DFT results

As measured, AgBr (Fm-3m) has a volume of 24.07 Å³/atom (diffraction). We ran PW91 on wurtzite AgBr and found that its volume is 31.2 Å³/atom.